According to PET-MAD-S 1.6 (machine-learned potential), HfSn3O8 (space group I-42m) has a V/N of 11.4 Å³/atom.

According to PET-OMat-S (machine-learned potential), TiSiC2 (space group #160) has an elastic constant C44 of 30.06 GPa, a Poisson's ratio ν_H in the Hill approximation of 0.329, a polycrystalline P-wave velocity of 8.658 km s⁻¹, a transverse elastic wave velocity in the polycrystal of 4.375 km s⁻¹ and an elastic Debye temperature θ_D of 639.0 K.

As measured, Co (phase not stated) has a band gap of 0 eV (a metal, no gap). According to optB86b-vdW, Co (space group Im-3m) has a computed band-gap energy of 0.00 eV.

Measurements on LaPt3 (Pm-3m) find a volume of 16.91 Å³/atom (diffraction). According to PET-OMat-S (machine-learned potential), LaPt3 (space group #221) has a V/N of 19.0 Å³/atom.

At the PET-OMat-S (machine-learned potential) level, CoPt3Ni4Si8 (space group #6) shows a ΔH_f of -0.54 eV/atom.

According to DFT-PBE, GaIn2SbAs2 (space group #119) (remark: doubtful) has an elastic constant C44 of 31.08 GPa, a Poisson's ratio ν_H in the Hill approximation of 0.281, a theoretical Vickers hardness (H_v, empirical model) of 3.595 GPa, a polycrystalline P-wave velocity of 3.834 km s⁻¹, a transverse elastic wave velocity in the polycrystal of 2.117 km s⁻¹ and an elastic Debye temperature θ_D of 226.7 K.

At the DFT-r2SCAN level, CaLaRu2O6 (space group Fm-3m) shows a V/N of 12.1 Å³/atom.

In the lab, unstrained CuO (tenorite, C2/c) shows a density of 6.509 g/cm³ (X-ray). At the DFT-PBE level, copper(II) oxide (CuO) (space group #131) ((001) in-plane biaxial strain of +1%) shows a cell parameter a of 2.988 Å, a c-axis lattice parameter of 5.141 Å, a volumetric mass density of 5.756 g cm⁻³, an average nearest-neighbor distance of 1.971 Å, a shortest Cu–neighbor distance in the first coordination shell of 1.971 Å and a maximum distance from Cu to its first-shell neighbors of 1.971 Å.

According to DFT-PBE, CoPtGeSi (space group #6) ((001) in-plane biaxial strain of -1.5%) has a maximum distance from Ge to its first-shell neighbors of 2.827 Å and a (001) out-of-plane strain of 1.525 %.

According to PET-MAD-S 1.6 (machine-learned potential), Na4Br3Cl (space group #221) has a ΔH_f of -1.95 eV/atom.

According to SevenNet-0 (machine-learned potential), ScInN2 (space group P4/mmm) (at 4.5 GPa) has a V/N of 12.0 Å³/atom.

At the DFT-PBE level, HfZr3S8 (space group #12) (remark: doubtful: the gap is so narrow that the bands may be crossed or inverted) shows a computed direct gap E_g,dir of 0.080 eV.

At the r2SCAN0 level, RbZn2AsSe (space group #119) shows a computed direct gap E_g,dir of 1.329 eV.

According to DFT (LDA), SnReSSe3 (space group #156) ((0001) in-plane biaxial strain of -2%) has a DOS near E_F (about ±0.2 eV) of 0.650 states/eV per atom.

According to HSE06@PBE, sinoite (disilicon dinitride oxide) (uniaxial strain ε = +3% along [010]) has a computed band-gap energy of 6.33 eV.

According to SevenNet-l3i5 (machine-learned potential), PtNi2 (space group #139) has a frequency of the lowest Γ-point optical mode (negative values denote imaginary frequencies) of 112.2 cm-1.

In the lab, YAl2Si2 (P-3m1) shows a = 4.195, c = 6.581 Å (powder, X-ray diffraction). At the DFT-PBEsol level, YAl2Si2 (space group #164) shows a volumetric mass density of 3.365 g cm⁻³, an average nearest-neighbor distance of 2.583 Å, a cell parameter a of 4.179 Å, a c-axis lattice parameter of 6.493 Å and an average Y-site bond length (6 nearest neighbors) of 2.934 Å.

At the DFT-PBE level, PbSi3Ge4 (space group #38) shows a frequency of the lowest Γ-point optical mode (negative values denote imaginary frequencies) of 22.59 cm-1.

According to HSE06@PBE, ZrSiC2 (space group #156) has a computed direct gap E_g,dir of 1.513 eV.

In the lab, InN (F-43m) shows a highest zone-centre phonon of 457 cm⁻¹ (film, Raman scattering). According to PBE+rVV10L, B1 indium(III) nitride (at a pressure of 3 GPa) (remark: without LO-TO splitting) has a highest Γ-point phonon frequency of 283 cm-1.

Measurements on BN (hexagonal (h-BN), P63/mmc) find a smallest direct gap of 6.4 eV (film, 300 K, photocurrent spectroscopy). According to GW (G₀W₀@PBE), w-BN (space group P63mc) (+1% biaxial strain in the (10-10) plane) has a computed direct gap E_g,dir of 10.11 eV.

According to DFT-PBE, a sheet of GeGaSbTe4 (remark: doubtful) has an E_vac − E_VBM of 5.03 eV.

At the DFT-PBEsol level, PbSi3C2Ge2 (space group #156) (remark: doubtful: it includes the strain energy of another functional's geometry) shows a ΔH_f of 0.17 eV/atom.

According to DFT-PBEsol, YAlN2 (space group R-3m) has an average electron effective mass of 0.31 m_e.